{"formula": "HfTiGe2Si2", "sg": "F222", "case": "(110) surface, 4.3 Å film", "xc": "DFT (PBEsol)", "E_vac − EF [eV]": 4.48}
{"formula": "Hf2ZrSe4Te2", "sg": "C2/m", "case": "isolated sheet, 1L nanosheet", "xc": "DFT-LDA", "E_vac − EF [eV]": 5.20}
{"formula": "Ti2GeSi3", "sg": "C2", "case": "(100) surface, 6.4 Å thick film", "xc": "r2SCAN meta-GGA", "E_vac − EF [eV]": 4.27}
{"formula": "Ni2GeSi", "sg": "Pmc21", "case": "(010) surface, 17.2 Å film", "xc": "DFT (PBEsol)", "E_vac − EF [eV]": 4.44}
{"formula": "hafnium titanium nitride Hf2TiN3", "sg": "Immm", "case": "(010) surface, 8.9 Å thick film", "xc": "DFT (PBE)", "E_vac − EF [eV]": 2.29}
{"formula": "Fe2Co intermetallic", "sg": "Fmmm", "case": "(001) surface, 12.1 Å thick film", "xc": "DFT (PBE)", "E_vac − EF [eV]": 4.75}
{"formula": "sodium lithium oxide NaLiO4", "sg": "P2/m", "case": "(110) surface, 5.1 Å thick film", "xc": "PBE+D3(BJ)", "E_vac − EF [eV]": 4.85}
{"formula": "hexagonal graphite (C)", "case": "isolated sheet, 1L nanosheet", "xc": "revTPSS", "remark": "doubtful", "E_vac − EF [eV]": 4.15, "observed": "C (graphene, P63/mmc): work function = 4.6 eV (monolayer)"}
{"formula": "CoNiAl2", "sg": "Pmc21", "case": "(010) surface, 4.9 Å film", "xc": "DFT (PBEsol)", "E_vac − EF [eV]": 3.79}
{"formula": "B27 FeB", "case": "(001) surface, 5.9 Å thick film", "xc": "DFT-LDA", "E_vac − EF [eV]": 5.11, "observed": "FeB (Pnma): work function = 3.6 eV"}
{"formula": "CrSi2-type HfSn2", "case": "(0001) surface, 10.1 Å thick film", "xc": "DFT (PBEsol)", "E_vac − EF [eV]": 4.04}
{"formula": "Hf4TiC5", "sg": "C2/m", "case": "(100) surface, 4.6 Å film", "xc": "DFT (PBEsol)", "E_vac − EF [eV]": 4.00}
{"formula": "niobium arsenide NbAs", "sg": "I41md", "case": "(100) surface, 3.4 Å thick film", "xc": "DFT (PBE)", "E_vac − EF [eV]": 4.81}
{"formula": "gold sulfide AuS", "sg": "P63mc", "case": "(10-10) surface, 9.9 Å thick film", "xc": "DFT-LDA", "E_vac − EF [eV]": 5.94}
{"formula": "vanadium molybdenum nitride VMoN2", "sg": "P-3m1", "case": "(10-10) surface, 9.6 Å thick film", "xc": "DFT (PBE)", "E_vac − EF [eV]": 4.33}
{"formula": "manganese antimonide MnSb4", "case": "film with its surfaces parallel to the (110) planes, ~8 Å thick", "xc": "DFT (PBE)", "E_vac − EF [eV]": 4.54}